r2SCAN+rVV10 predicts that tetragonal Cd4TeSe2S [I-42m] has a pressure coefficient of the band gap dE_g/dP of 45.5 meV/GPa, a calculated derivative of the band gap with respect to ln V of -2.41 eV, a calculated direct band gap deformation potential ∂Eg,dir/∂ln V of -2.41 eV and a modulus of hydrostatic compression of 53.0 GPa.

r2SCAN+U predicts that monoclinic Mn4SrO8 [C2/m] has a pressure coefficient of the band gap dE_g/dP of -29.5 meV/GPa, a calculated derivative of the band gap with respect to ln V of 2.27 eV, a calculated direct band gap deformation potential ∂Eg,dir/∂ln V of 0.64 eV, a d(log moment)/d(log volume) of 0.19 and a modulus of hydrostatic compression of 77.0 GPa.

r²SCAN predicts that LiMnSb [P4/nmm] has a pressure coefficient of the band gap dE_g/dP of -50.0 meV/GPa, a calculated derivative of the band gap with respect to ln V of 1.89 eV, a calculated direct band gap deformation potential ∂Eg,dir/∂ln V of 1.21 eV, a d(log moment)/d(log volume) of 0.22 and a modulus of hydrostatic compression of 37.8 GPa.

r²SCAN gives monoclinic Al3GaN4 [Cm] a pressure coefficient of the band gap dE_g/dP of 39.6 meV/GPa, a calculated derivative of the band gap with respect to ln V of -8.23 eV, a calculated direct band gap deformation potential ∂Eg,dir/∂ln V of -8.23 eV and a modulus of hydrostatic compression of 208 GPa.

r2SCAN+rVV10 predicts that triclinic Au2BaGeSeS3 [P1] has a pressure coefficient of the band gap dE_g/dP of -133 meV/GPa, a calculated derivative of the band gap with respect to ln V of 4.58 eV, a calculated direct band gap deformation potential ∂Eg,dir/∂ln V of 5.08 eV and a modulus of hydrostatic compression of 34.4 GPa.

r²SCAN predicts that BaNiC2 [Amm2] has a pressure coefficient of the band gap dE_g/dP of 3.9 meV/GPa, a calculated derivative of the band gap with respect to ln V of -0.37 eV, a calculated direct band gap deformation potential ∂Eg,dir/∂ln V of 0.53 eV and a modulus of hydrostatic compression of 94.3 GPa.

r2SCAN+rVV10 predicts that orthorhombic CuCsS4 [P212121] has a pressure coefficient of the band gap dE_g/dP of -12.7 meV/GPa, a calculated derivative of the band gap with respect to ln V of 0.24 eV, a calculated direct band gap deformation potential ∂Eg,dir/∂ln V of 0.37 eV and a modulus of hydrostatic compression of 18.9 GPa.

r²SCAN gives CsTa(PO4)2 [C2/m] a pressure coefficient of the band gap dE_g/dP of 43.0 meV/GPa, a calculated derivative of the band gap with respect to ln V of -1.07 eV, a calculated direct band gap deformation potential ∂Eg,dir/∂ln V of -1.58 eV and a modulus of hydrostatic compression of 24.9 GPa.

r2SCAN+rVV10 predicts that triclinic C12H12BiCl3N2 [P-1] has a pressure coefficient of the band gap dE_g/dP of -165 meV/GPa, a calculated derivative of the band gap with respect to ln V of 1.91 eV, a calculated direct band gap deformation potential ∂Eg,dir/∂ln V of 1.91 eV and a modulus of hydrostatic compression of 11.6 GPa.

r2SCAN+rVV10 gives 2H-molybdenum diselenide [P63/mmc] a pressure coefficient of the band gap dE_g/dP of -108 meV/GPa, a calculated derivative of the band gap with respect to ln V of 3.62 eV, a calculated direct band gap deformation potential ∂Eg,dir/∂ln V of -0.50 eV and a modulus of hydrostatic compression of 33.6 GPa. Experiment gives MoSe2 (P63/mmc) a bulk modulus of 45.7 GPa (2H, high-pressure X-ray diffraction).

r²SCAN gives tetragonal thorium germanate [I41/a] a pressure coefficient of the band gap dE_g/dP of 34.8 meV/GPa, a calculated derivative of the band gap with respect to ln V of -6.55 eV, a calculated direct band gap deformation potential ∂Eg,dir/∂ln V of -6.55 eV and a modulus of hydrostatic compression of 189 GPa. As measured, it has a bulk modulus of 186 GPa (powder, synchrotron XRD in diamond-anvil cell).

r²SCAN gives triclinic SrBi6O20P4 [P-1] a pressure coefficient of the band gap dE_g/dP of 57.9 meV/GPa, a calculated derivative of the band gap with respect to ln V of -3.88 eV and a modulus of hydrostatic compression of 67.1 GPa.

r²SCAN gives orthorhombic sodium gallium hydride [Cmcm] a pressure coefficient of the band gap dE_g/dP of -6.7 meV/GPa, a calculated derivative of the band gap with respect to ln V of 0.10 eV and a modulus of hydrostatic compression of 15.5 GPa.

r2SCAN+rVV10 gives BaInBi [P3m1] a pressure coefficient of the band gap dE_g/dP of -39.6 meV/GPa, a calculated derivative of the band gap with respect to ln V of 1.24 eV, a calculated direct band gap deformation potential ∂Eg,dir/∂ln V of 0.53 eV and a modulus of hydrostatic compression of 31.2 GPa.

r²SCAN gives aravaipaite (Pb3AlF9·H2O) [P-1] a pressure coefficient of the band gap dE_g/dP of 53.3 meV/GPa, a calculated derivative of the band gap with respect to ln V of -2.92 eV and a modulus of hydrostatic compression of 54.7 GPa.

r2SCAN+rVV10 predicts that Ba2AlCrTe5 [Cmc21] has a pressure coefficient of the band gap dE_g/dP of 19.7 meV/GPa, a calculated derivative of the band gap with respect to ln V of -0.64 eV, a calculated direct band gap deformation potential ∂Eg,dir/∂ln V of -0.43 eV, a d(log moment)/d(log volume) of 0.35 and a modulus of hydrostatic compression of 32.7 GPa.